Simulation summary

compound  symmetry  system  functional  remark  result  measured
MgO  Fm3̄m, no. 225  neutral interstitial oxygen (Oᵢ), in the magnesium-rich limit, using a cell of 54 atoms  MACE-MPA-0 (machine-learned potential)  -  defect formation energy 7.83 eV  -
Ga3AlP3As  R3m  neutral P vacancy (site 3 of 3), 32-atom cell, from the pure elements  DFT-LDA  doubtful: it includes the strain energy of another functional's geometry  defect formation energy 3.35 eV  -
ordered In₀.₅Ga₀.₅S₀.₂₅Se₀.₇₅  P3m1, no. 156  phosphorus-for-sulfur substitution (P_S), 1/4 substitution  PBE+D3(BJ)  -  unit-cell parameter a 3.867 Å; lattice parameter c 15.85 Å; average distance from the impurity site to the 3 nearest atoms 2.383 Å; volume change per atom -1.250 %  -
CdHg₂Te₃  Imm2, no. 44  (010) surface, 20.7 Å slab  DFT (PBE)  -  valence band maximum below the vacuum level 4.95 eV  -
CoNiSi₂  Pmm2, no. 25  (110) surface, 4.3 Å slab  DFT (PBEsol)  -  surface energy γ 1.53 J/m^2  -
VPtSi  F4̄3m, no. 216  (110) surface, 6.2 Å slab  DFT (PBE)  doubtful  net spin moment 0.28 μB/atom  -
WHfO₄  Pmmm, no. 47  -  AM05  -  computed band gap 0.00 eV  -
CuAu-ordered GaP₀.₅As₀.₅  -  -  HSEsol  -  computed band gap 1.59 eV  GaP0.5As0.5 (alloy, F-43m): band gap 2.0 eV (300 K)
Ba₂TiRuO₆  P4/mmm, no. 123  -  MACE-MPA-0 (machine-learned potential)  -  B_0 162 GPa  -
CsSrBr₃  Pnma, no. 62  (100) surface, 8.4 Å slab  DFT-LDA  -  CBM depth below vacuum 2.76 eV  -
ordered H₂Mg₀.₅Cd₀.₅O₂  C2/m, no. 12  ultrathin sheet, 2-layer  r2SCAN+D3(BJ)  -  computed band gap 3.11 eV  -
WC-type NbN  -  neutral interstitial oxygen atom (Oᵢ), supercell of 36 atoms  DFT (PBE)  -  maximum change in position of a host atom 0.150 Å  -
Gd₃InN  Pm3̄m, no. 221  -  PET-OMat-S (machine-learned potential)  -  cell volume per atom 23.4 Å^3/atom  volume 23.00 Å³/atom (diffraction)
24H-CdI₂  -  ultrathin sheet, 2-layer  r2SCAN+D3(BJ)  -  average nearest-neighbor distance 3.002 Å; z_max − z_min of the atomic positions 10.40 Å; average interlayer spacing 6.945 Å  -
PbMgSSe  R3m, no. 160  (112̄0) surface, 6.0 Å slab  DFT (PBEsol)  -  CBM depth below vacuum 3.66 eV  -
ordered Zr₀.₂₅Ti₀.₇₅O₂  C222, no. 21  -  DFT (PBEsol)  -  unit-cell parameter a 5.404 Å; cell length b 9.880 Å; lattice parameter c 5.413 Å  -
ordered In₀.₇₅Ga₀.₂₅Te  I422, no. 97  -  r2SCAN meta-GGA  doubtful: the cell and its end members may not have kept one structure  energy of mixing ΔE_mix (reference states: InTe and GaTe, both in space group I4/mcm) 31.31 meV atom⁻¹  -
In3As2Sb  P3m1  (11-20) surface, 8.8 Å film  PET-OMAD-S (machine-learned potential)  -  surface energy γ 0.45 J/m^2  -
ordered GaP₀.₈As₀.₂  I4̄, no. 82  -  DFT (PBE)  -  m_e* 0.08 m0  -
zincblende Si₀.₅Sn₀.₅  -  (110) surface, H-terminated 6.4 Å slab  DFT (PBEsol)  -  computed band gap 1.34 eV  -
In2GaAl2P5  Cm  neutral P-on-In antisite (site 2 of 2), 30-atom cell  HSE06@PBE  -  computed maximum gap around the Fermi energy 0.996 eV; computed occupied-unoccupied gap 0.981 eV  -
smithsonite (ZnCO₃)  -  -  DFT (PBE)  -  cell volume per atom 9.8 Å^3/atom  volume 9.39 Å³/atom (diffraction)
ordered Ta₀.₂Nb₀.₈N  Amm2, no. 38  -  SCAN  -  DOS within ~0.4 eV of E_F 0.094 states/eV per atom  -
zinc-blende SnC  F-43m  B substituting for C, 12.5% B  DFT (PBE)  -  computed occupied-unoccupied gap 0.000 eV  -
YSc₄N₅  Immm, no. 71  (010) surface, 9.2 Å slab  BLYP  doubtful: it includes the strain energy of another functional's geometry  surface energy γ 0.93 J/m^2  -
MoCrB2  I41md  (110) surface, 5.4 Å film  DFT (PBE)  doubtful  DOS within ~0.2 eV of E_F 0.695 states/eV per atom  -
D024 ThPd₃  -  -  r2SCAN meta-GGA  -  formation enthalpy -0.96 eV/atom  formation enthalpy -344.4 kJ/mol, or -0.8924 eV/atom (high-temperature direct synthesis calorimetry)
simple cubic Ge  Pm3̄m, no. 221  (001) surface, 13.5 Å slab  RPBE  -  DOS within ~0.2 eV of E_F 0.630 states/eV per atom  -
ordered Hf₀.₅Ti₀.₅O₂  Pmma, no. 51  (100) surface, 3.9 Å slab  DFT (PBEsol)  -  CBM depth below vacuum 4.36 eV  -
ordered Mg₂Ge₀.₅Si₀.₅O₄  P3m1, no. 156  neutral vacancy on the oxygen sublattice (V_O) (site 4 of 4), vs. pure elements, 28 atoms/cell  SCAN  doubtful: it includes the strain energy of another functional's geometry  defect formation energy 4.56 eV  -
ordered AlP₀.₅As₀.₂₅Sb₀.₂₅  P1, no. 1  neutral antisite arsenic on the phosphorus sublattice (As_P) (site 2 of 2), supercell of 32 atoms  HSE06@PBE  -  computed maximum gap around the Fermi energy 1.417 eV; computed occupied-unoccupied gap 1.417 eV  -
CsCNS  Pnma, no. 62  (100) surface, 15.9 Å slab  HSE06@PBE  -  valence band maximum below the vacuum level 6.24 eV  -